Calculated properties

Ni3AuSn2 (P-3m1) was studied in MACE-MPA-0 (machine-learned potential), where its G_VRH equals 31.38 GPa, its VRH-averaged elastic modulus E equals 87.45 GPa, its elastic constant C11 equals 202.6 GPa, its elastic constant C12 equals 129.8 GPa, its elastic constant C13 equals 93.06 GPa and its elastic constant C33 equals 198.1 GPa.

Experiment gives W (Im-3m) a shear modulus of 157 GPa (polycrystal, 298 K, typical value, isotropic), a Young's modulus of 406 GPa, a C11 of 501 GPa (cubic, single crystal, 293 K), a C12 of 199 GPa (single crystal, 298 K), a C44 of 151.4 GPa (single crystal) and a Poisson's ratio of 0.28 (wire). Within GFN1-xTB (tight binding), bcc W is found to have a G_VRH of 139.9 GPa, a VRH-averaged elastic modulus E of 360.5 GPa, an elastic constant C11 of 423.9 GPa, an elastic constant C12 of 213.6 GPa, an elastic constant C44 of 169.4 GPa and a Poisson's ratio (Hill) of 0.288.

Within PBE, rocksalt ScN (Fm-3m, no. 225) is found to have a G_VRH of 155.8 GPa, a VRH-averaged elastic modulus E of 370.3 GPa, an elastic constant C11 of 386.6 GPa, an elastic constant C12 of 104.2 GPa, an elastic constant C44 of 166.3 GPa and a Poisson's ratio (Hill) of 0.189.

PbSi5C2Ge4 (Cm) was studied in GFN1-xTB (tight binding), where its G_VRH equals 44.71 GPa, its VRH-averaged elastic modulus E equals 114.9 GPa, its Poisson's ratio (Hill) equals 0.285, its isotropic aggregate VP equals 5.639 km/s, its vt (polycrystal) equals 3.093 km/s and its Debye temperature from elastic constants equals 380.7 K.

Pt3P2Se2 (I213, no. 199) was studied in MACE-MPA-0 (machine-learned potential), where its G_VRH equals 18.09 GPa, its VRH-averaged elastic modulus E equals 50.14 GPa, its elastic constant C11 equals 92.89 GPa, its elastic constant C12 equals 63.62 GPa, its elastic constant C44 equals 20.84 GPa and its Poisson's ratio (Hill) equals 0.386.

Hg2ZnTe3 (P3m1, no. 156) was studied in MACE-MPA-0 (machine-learned potential), where its G_VRH equals 15.48 GPa, its VRH-averaged elastic modulus E equals 40.80 GPa, its elastic constant C11 equals 61.07 GPa, its elastic constant C12 equals 26.79 GPa, its elastic constant C13 equals 22.17 GPa and its elastic constant C33 equals 72.21 GPa.

LiZnPS4 (I-4, no. 82) (P = 0.5 GPa) was studied in PBE, where its G_VRH equals 15.68 GPa, its VRH-averaged elastic modulus E equals 40.40 GPa, its elastic constant C11 equals 49.36 GPa, its elastic constant C12 equals 16.14 GPa and its elastic constant C13 equals 27.91 GPa.

When Cu (Fm-3m) is measured, the shear modulus is 45.5 GPa (polycrystal, 291 K, worked, oscillation method), the Young's modulus is 124 GPa (fcc), the C11 is 176 GPa (fcc), the C12 is 121.4 GPa (cubic, single crystal, 298 K), the C44 is 75.4 GPa (at room temperature, by averaging published measurements, on single crystals) and the Poisson's ratio is 0.343 (annealed). Within LDA, Cu (Fm-3m) (remark: doubtful) is found to have a G_VRH of 65.54 GPa, a VRH-averaged elastic modulus E of 177.3 GPa, an elastic constant C11 of 245.7 GPa, an elastic constant C12 of 178.3 GPa, an elastic constant C44 of 102.1 GPa and a Poisson's ratio (Hill) of 0.353.

Zn2SSe (P-4m2, no. 115) was studied in r²SCAN+D3(BJ)-ATM, where its G_VRH equals 32.76 GPa, its VRH-averaged elastic modulus E equals 85.60 GPa, its elastic constant C11 equals 126.6 GPa, its elastic constant C12 equals 34.38 GPa and its elastic constant C13 equals 60.32 GPa.

Experiment gives AlPO4 (berlinite, P3121) a shear modulus of 33 GPa (single crystal, 298 K, isotropic average). Within r2SCAN, cristobalite-type AlPO4 (I-4, no. 82) is found to have a G_VRH of 22.91 GPa, a VRH-averaged elastic modulus E of 50.56 GPa, an elastic constant C11 of 68.82 GPa, an elastic constant C12 of -28.43 GPa and an elastic constant C13 of 14.61 GPa.

Within PET-OMat-S (machine-learned potential), Fe4Co3Ni (Im-3m, no. 229) is found to have a G_VRH of 43.37 GPa, a VRH-averaged elastic modulus E of 119.7 GPa, an elastic constant C11 of 175.3 GPa, an elastic constant C12 of 163.1 GPa and an elastic constant C44 of 116.8 GPa.

Within SevenNet-l3i5 (machine-learned potential), SrTl (Pm-3m, no. 221) is found to have a G_VRH of 8.48 GPa, a VRH-averaged elastic modulus E of 22.92 GPa, an elastic constant C11 of 33.11 GPa, an elastic constant C12 of 22.10 GPa, an elastic constant C44 of 11.32 GPa and a Poisson's ratio (Hill) of 0.352.

Sn2GeSiO6 (R3) was studied in MACE-MPA-0 (machine-learned potential), where its G_VRH equals 24.64 GPa, its VRH-averaged elastic modulus E equals 63.31 GPa, its elastic constant C11 equals 178.1 GPa, its elastic constant C12 equals 59.16 GPa, its elastic constant C13 equals 13.59 GPa and its elastic constant C33 equals 40.02 GPa.

Within GFN1-xTB (tight binding), SiC3 (P-4m2, no. 115) is found to have a G_VRH of 221.7 GPa, a VRH-averaged elastic modulus E of 538.5 GPa, an elastic constant C11 of 602.4 GPa, an elastic constant C12 of 77.44 GPa and an elastic constant C13 of 212.7 GPa.

HfSi4C5 (I-4, no. 82) was studied in GFN1-xTB (tight binding), where its G_VRH equals 87.84 GPa, its VRH-averaged elastic modulus E equals 226.4 GPa, its elastic constant C11 equals 270.4 GPa, its elastic constant C12 equals 126.0 GPa and its elastic constant C13 equals 137.8 GPa.

Within PBE, Na3LiI4 (P-43m, no. 215) is found to have a G_VRH of 2.40 GPa, a VRH-averaged elastic modulus E of 6.72 GPa, an elastic constant C11 of 13.34 GPa, an elastic constant C12 of 10.68 GPa and an elastic constant C44 of 3.54 GPa.

Within MACE-MPA-0 (machine-learned potential), YScTa2O8 (P2, no. 3) is found to have a G_VRH of 53.04 GPa, a VRH-averaged elastic modulus E of 141.8 GPa, a Poisson's ratio (Hill) of 0.337, an isotropic aggregate VP of 5.606 km/s, a vt (polycrystal) of 2.783 km/s and a Debye temperature from elastic constants of 399.5 K.

Mg3CuO4 (Pm-3m) (on the lattice of Mg3CdO4) was studied in MACE-MPA-0 (machine-learned potential), where its G_VRH equals 55.19 GPa, its VRH-averaged elastic modulus E equals 136.3 GPa, its elastic constant C11 equals 115.7 GPa, its elastic constant C12 equals 70.47 GPa, its elastic constant C44 equals 98.79 GPa and its Poisson's ratio (Hill) equals 0.234.

In3Te2S (P-3m1, no. 164) was studied in MACE-MPA-0 (machine-learned potential), where its G_VRH equals 16.01 GPa, its VRH-averaged elastic modulus E equals 41.13 GPa, its elastic constant C11 equals 57.83 GPa, its elastic constant C12 equals 24.84 GPa, its elastic constant C13 equals 21.93 GPa and its elastic constant C33 equals 39.18 GPa.

Within MACE-MPA-0 (machine-learned potential), PdNiGeSi (Pm, no. 6) is found to have a G_VRH of 55.92 GPa and a VRH-averaged elastic modulus E of 147.0 GPa.

Within rigid-ion Morse (force field), Ba2SrSn3O9 (P-3m1, no. 164) is found to have a G_VRH of 91.87 GPa, a VRH-averaged elastic modulus E of 229.9 GPa, an elastic constant C11 of 278.8 GPa, an elastic constant C12 of 93.20 GPa, an elastic constant C13 of 91.13 GPa and an elastic constant C33 of 279.2 GPa.

LaYTa2O8 (P2, no. 3) was studied in MACE-MPA-0 (machine-learned potential), where its G_VRH equals 57.46 GPa, its VRH-averaged elastic modulus E equals 149.9 GPa, its Poisson's ratio (Hill) equals 0.304, its isotropic aggregate VP equals 5.259 km/s, its vt (polycrystal) equals 2.788 km/s and its Debye temperature from elastic constants equals 390.2 K.

Within PBEsol, MgCaAl4O8 (F-43m, no. 216) is found to have a G_VRH of 66.87 GPa, a VRH-averaged elastic modulus E of 178.4 GPa, an elastic constant C11 of 226.4 GPa, an elastic constant C12 of 155.5 GPa and an elastic constant C44 of 102.1 GPa.

Na3CaLaSe4 (P-43m, no. 215) was studied in SevenNet-l3i5 (machine-learned potential), where its G_VRH equals 10.18 GPa, its VRH-averaged elastic modulus E equals 27.94 GPa, its elastic constant C11 equals 50.07 GPa, its elastic constant C12 equals 29.91 GPa, its elastic constant C44 equals 10.24 GPa and its Poisson's ratio (Hill) equals 0.373.

Within MACE-MPA-0 (machine-learned potential), Fe3Pd (C2/m, no. 12) is found to have a G_VRH of 36.00 GPa, a VRH-averaged elastic modulus E of 99.03 GPa, a Poisson's ratio (Hill) of 0.375, an isotropic aggregate VP of 4.547 km/s, a vt (polycrystal) of 2.031 km/s and a Debye temperature from elastic constants of 289.9 K.

LiAlS2 (P3m1, no. 156) was studied in MACE-MPA-0 (machine-learned potential), where its G_VRH equals 18.42 GPa, its VRH-averaged elastic modulus E equals 48.42 GPa, its elastic constant C11 equals 84.31 GPa, its elastic constant C12 equals 38.10 GPa, its elastic constant C13 equals 21.65 GPa and its elastic constant C33 equals 66.40 GPa.

Zr2O3Se (Pmm2, no. 25) was studied in SevenNet-0+D3(BJ) (machine-learned potential), where its G_VRH equals 29.71 GPa and its VRH-averaged elastic modulus E equals 79.07 GPa.

Within LDA, LiAgH2 (R-3m) is found to have a G_VRH of 31.69 GPa, a VRH-averaged elastic modulus E of 83.00 GPa, an elastic constant C11 of 128.0 GPa, an elastic constant C12 of 64.58 GPa, an elastic constant C13 of 35.15 GPa and an elastic constant C33 of 129.9 GPa.

Fe2Co3Ni3 (Pmmm, no. 47) was studied in MEAM (force field), where its G_VRH equals 91.37 GPa and its VRH-averaged elastic modulus E equals 238.8 GPa.

InGa3As4 (P-43m, no. 215) was studied in PBEsol+D3, where its G_VRH equals 37.36 GPa, its VRH-averaged elastic modulus E equals 95.15 GPa, its elastic constant C11 equals 104.0 GPa, its elastic constant C12 equals 53.03 GPa and its elastic constant C44 equals 48.24 GPa.

Within PET-MAD-S 1.6+D3(BJ) (machine-learned potential), Sc2InGaY2N6 (C2, no. 5) is found to have a G_VRH of 58.41 GPa, a VRH-averaged elastic modulus E of 156.5 GPa, a Poisson's ratio (Hill) of 0.340, an isotropic aggregate VP of 6.325 km/s, a vt (polycrystal) of 3.117 km/s and a Debye temperature from elastic constants of 450.8 K.

Within PET-OMat-S (machine-learned potential), TiNb5CN5 (P4mm) is found to have a G_VRH of 103.9 GPa, a VRH-averaged elastic modulus E of 277.2 GPa, an elastic constant C11 of 454.9 GPa, an elastic constant C12 of 272.4 GPa, an elastic constant C13 of 135.1 GPa and an elastic constant C33 of 521.5 GPa.